r2SCAN+SOC run on Ba2CuAg (R3m) finished: DOS within ~0.2 eV of E_F = 0.685 states/eV per atom, mean Fermi velocity ⟨v_F⟩ = 3.644 10⁵ m/s
r2SCAN+rVV10 run on Sn3Se4Te2 (P-3m1) finished: DOS within ~0.2 eV of E_F = 0.156 states/eV per atom
optB88-vdW run on GeSe2 (P63mc, #186) finished: DOS within ~0.2 eV of E_F = 0.371 states/eV per atom
LAK run on Ta5Pd2 (I4/mmm, #139), (001) plane strained biaxially by +2.4% finished: DOS within ~0.2 eV of E_F = 0.861 states/eV per atom
r2SCAN+rVV10 run on Mg2PdIn (P4/mmm, #123) finished: DOS within ~0.2 eV of E_F = 0.298 states/eV per atom, mean Fermi velocity ⟨v_F⟩ = 10.62 10⁵ m/s
r2SCAN-L run on B2 NiMn (Pm-3m, #221), uniaxial [111] strain of +1.5% finished: DOS within ~0.2 eV of E_F = 0.712 states/eV per atom, mean Fermi velocity ⟨v_F⟩ = 3.352 10⁵ m/s, spin polarization near the Fermi level = -56.09 %, largest atomic spin magnetic moment = 3.714 μB, energy relative to the unstrained structure = 4.237 meV/atom, uniaxial stress (tension positive) = 3.593 GPa
DFT (PBEsol) run on ZrPtGa (P63/mmc, #194), uniaxial [11-20] strain of +0.75% finished: DOS within ~0.2 eV of E_F = 0.530 states/eV per atom, energy relative to the unstrained structure = 0.774 meV/atom, uniaxial stress (tension positive) = 1.617 GPa
HSE06 hybrid DFT run on Ta2CrIr (P4/mmm, #123), (001) plane strained biaxially by -2.4% finished: DOS within ~0.2 eV of E_F = 0.386 states/eV per atom, mean Fermi velocity ⟨v_F⟩ = 4.501 10⁵ m/s
rVV10 run on AuF2 (Cmce, #64), +2% strain along the [001] axis, no transverse cell relaxation finished: DOS within ~0.2 eV of E_F = 0.522 states/eV per atom, energy relative to the unstrained structure = 1.098 meV/atom, uniaxial stress (tension positive) = 1.121 GPa
r2SCAN+D3(BJ)-ATM run on Hf2Pd2LiAg (Amm2, #38) finished: DOS within ~0.2 eV of E_F = 0.335 states/eV per atom
DFT (PBEsol) run on SrZnInAl2 (Imm2, #44) finished: DOS within ~0.2 eV of E_F = 0.229 states/eV per atom, arithmetic mean of the Voigt and Reuss shear moduli = 41.31 GPa, Young's modulus E in the Hill approximation = 99.54 GPa, Drude ħω_p (rms average over x, y and z) = 4.486 eV, product of resistivity and electron mean free path, averaged over directions = 22.84 10⁻¹⁶ Ω m², Hill-averaged Poisson ratio = 0.205
rVV10+SOC run on HfVS2Te2 (P-3m1, #164) finished: DOS within ~0.2 eV of E_F = 0.705 states/eV per atom, largest atomic spin magnetic moment = 1.422 μB, largest orbital moment magnitude on any atom = 0.035 μB
SCAN run on W2Ru5Ag (Amm2, #38) finished: DOS within ~0.2 eV of E_F = 0.738 states/eV per atom
DFT-LDA run on CoPd5 (P-62m, #189), (10-10) plane strained biaxially by +1.5% finished: DOS within ~0.2 eV of E_F = 1.491 states/eV per atom, spin polarization near the Fermi level = -66.29 %, largest atomic spin magnetic moment = 2.112 μB
HSEsol run on NbRh3Ga2 (P4/mmm), on the lattice of VRh3Ga2 finished: DOS within ~0.2 eV of E_F = 0.244 states/eV per atom
WC run on Cd2PtAg (P4/mmm, #123) finished: DOS within ~0.2 eV of E_F = 0.288 states/eV per atom
BEEF-vdW run on MoPt3Al2 (P4/mmm) finished: DOS within ~0.2 eV of E_F = 0.533 states/eV per atom, arithmetic mean of the Voigt and Reuss shear moduli = 74.66 GPa, Young's modulus E in the Hill approximation = 199.7 GPa, C11 = 307.8 GPa, C12 = 129.2 GPa, C13 = 172.3 GPa
r2SCAN meta-GGA run on MgAuZn2 (I-4m2, #119) finished: DOS within ~0.2 eV of E_F = 0.230 states/eV per atom, mean Fermi velocity ⟨v_F⟩ = 11.38 10⁵ m/s, arithmetic mean of the Voigt and Reuss shear moduli = 26.45 GPa, Young's modulus E in the Hill approximation = 72.44 GPa, C11 = 119.8 GPa, C12 = 70.94 GPa
HSE06 hybrid DFT run on SrZnCu2As2 (P-3m1, #164) finished: DOS within ~0.2 eV of E_F = 0.025 states/eV per atom
MS-B86bl run on Hf2NbC3 (P-3m1, #164), +1.6% strain along the [0001] axis, no transverse cell relaxation finished: DOS within ~0.2 eV of E_F = 0.256 states/eV per atom, energy relative to the unstrained structure = 4.819 meV/atom, uniaxial stress (tension positive) = 7.996 GPa
LDA (VWN) run on Y3O (R-3c, #167) finished: DOS within ~0.2 eV of E_F = 1.092 states/eV per atom
r2SCAN+SOC run on PtPd6Cu (Fm-3m) finished: DOS within ~0.2 eV of E_F = 1.342 states/eV per atom
HSEsol run on VIr (P21/m, #11), at the lattice parameters of NbIr finished: DOS within ~0.2 eV of E_F = 0.658 states/eV per atom, mean Fermi velocity ⟨v_F⟩ = 4.146 10⁵ m/s
DFT (PBEsol) run on TiMoZnAl (Pmmm) finished: DOS within ~0.2 eV of E_F = 0.513 states/eV per atom, mean Fermi velocity ⟨v_F⟩ = 4.190 10⁵ m/s, arithmetic mean of the Voigt and Reuss shear moduli = 80.24 GPa, Young's modulus E in the Hill approximation = 205.7 GPa, Drude ħω_p (rms average over x, y and z) = 4.646 eV, product of resistivity and electron mean free path, averaged over directions = 11.67 10⁻¹⁶ Ω m²
HSE06 hybrid DFT run on LuCoBN (P4/nmm, #129) finished: DOS within ~0.2 eV of E_F = 0.103 states/eV per atom, arithmetic mean of the Voigt and Reuss shear moduli = 126.3 GPa, Young's modulus E in the Hill approximation = 318.4 GPa, C11 = 351.9 GPa, C12 = 147.5 GPa, C13 = 151.6 GPa
rVV10 run on SnNI (P4/nmm, #129) finished: DOS within ~0.2 eV of E_F = 0.726 states/eV per atom
DFT (PBEsol) run on Cu3Ni (I4/mmm, #139) finished: DOS within ~0.2 eV of E_F = 0.463 states/eV per atom, mean Fermi velocity ⟨v_F⟩ = 5.409 10⁵ m/s, Drude ħω_p (rms average over x, y and z) = 6.175 eV, bare in-plane plasma frequency ω_p,ab = 6.010 eV, ħω_p,c = 6.491 eV, product of resistivity and electron mean free path, averaged over directions = 8.084 10⁻¹⁶ Ω m²
SOGGA run on Sc3GaO (P63/mmc, #194) (remark: doubtful: the average over energy may be far from the value at the Fermi level itself, and can even change the other way) finished: DOS within ~0.2 eV of E_F = 1.026 states/eV per atom
rSCAN run on MgAuPdZn (F-43m, #216) finished: DOS within ~0.2 eV of E_F = 0.301 states/eV per atom, mean Fermi velocity ⟨v_F⟩ = 11.62 10⁵ m/s
WC run on Ta3Rh5 (Cmmm, #65), (001) plane strained biaxially by +1.6% finished: DOS within ~0.2 eV of E_F = 0.792 states/eV per atom
DFT (PBEsol) run on YNi2B2C (I4/mmm, #139), (100) plane strained biaxially by -2.4% finished: DOS within ~0.2 eV of E_F = 0.423 states/eV per atom, Drude ħω_p (rms average over x, y and z) = 4.577 eV, product of resistivity and electron mean free path, averaged over directions = 10.98 10⁻¹⁶ Ω m², energy relative to the unstrained structure = 11.50 meV/atom, average in-plane stress (σ_xx + σ_yy)/2 (tensile > 0) = -7.944 GPa [observed: unstrained YNi2B2C (I4/mmm): plasma energy 4.25 eV (by reflectance and electron energy loss)]
DFT (PBEsol) run on Rh2PtIn (I4/mmm, #139) finished: DOS within ~0.2 eV of E_F = 1.301 states/eV per atom, mean Fermi velocity ⟨v_F⟩ = 2.156 10⁵ m/s, arithmetic mean of the Voigt and Reuss shear moduli = 82.13 GPa, Young's modulus E in the Hill approximation = 219.5 GPa, C11 = 304.0 GPa, C12 = 174.5 GPa